First-principles data

compound	space group	system	functional	remark	mean atomic volume [A^3/atom]	measured
SnPbS2	P4/mmm	-	vdW-DF-C09	-	25.4	-
Hg2BrI	I4mm	+3% biaxial strain in the (110) plane	PBEsol	-	33.6	-
MnP-type FeP	-	biaxially strained by -0.5% in the (001) plane	PBE	-	11.3	unstrained FeP (Pnma): volume = 11.80 Å³/atom (diffraction)
wurtzite InSb	-	pressure: 0.5 GPa	PBE	-	36.1	InSb (F-43m) at ambient pressure: volume = 33.98 Å³/atom (diffraction)
ordered PtIn1.5Ga0.5	P-4m2	uniaxial strain ∥ [100]: +1%	MACE-MPA-0 (machine-learned potential)	-	21.7	-
KYPt2Bi2	Pmm2	-	PET-MAD-S 1.6 (machine-learned potential)	-	26.8	-
ordered BiSbS1.5Se1.5	R3m	-	PBE+D3(BJ)	-	25.9	-
SrTiO3	Amm2	-	PBEsol	-	11.9	SrTiO3 (Pm-3m): volume = 11.91 Å³/atom (diffraction)
ScTaMn4	P-6m2	biaxially strained by +1.6% in the (0001) plane	PBEsol	-	13.1	-
In2Ga3AlN6	Cm	-	PBEsol	-	12.5	-
GaAlPAs	R3m	-	LDA	-	21.1	-
Ni3Ga2Sb2	C2/m	uniaxial strain ∥ [100]: -1.5%	PBE	-	17.1	-
AgCuSn2	Pnnm	-	PBEsol	-	20.5	-
Mg7Ta	Fm-3m	+3% uniaxial strain along [001]	EAM (force field)	-	22.1	-
ordered CsNiCl1.5I1.5	Cm	uniaxial strain ∥ [001]: +1%	PBE	-	35.2	-
AlMoN2	P-3m1	-	revPBE	-	9.5	-
ordered Ba0.5Sr0.5TiO3	Amm2	biaxially strained by -0.5% in the (010) plane	PBEsol	-	12.2	-
ZrO2	P42/nmc	-	LDA	-	10.8	volume = 11.16 Å³/atom (diffraction)
Mo2TiN3	P-3m1	at 1.5 GPa	PBEsol	-	9.6	-
Hg2CuP	Cmcm	-	PET-OMat-S (machine-learned potential)	doubtful: it relaxed to a cell whose proportions differ from the given one's by over 8%	20.8	-
GaB2N2Sb	P3m1	-	LDA	-	11.5	-
ZrTa2NbN4	Cmmm	pressure: 3 GPa	SevenNet-l3i5 (machine-learned potential)	-	11.1	-
ZnGeN2	P3m1	-	PBEsol	-	11.5	ZnGeN2 (Pna21): volume = 11.40 Å³/atom (diffraction)
GeS	R3m	-	PET-OMAD-S (machine-learned potential)	-	19.5	GeS (Pnma): volume = 20.48 Å³/atom (diffraction)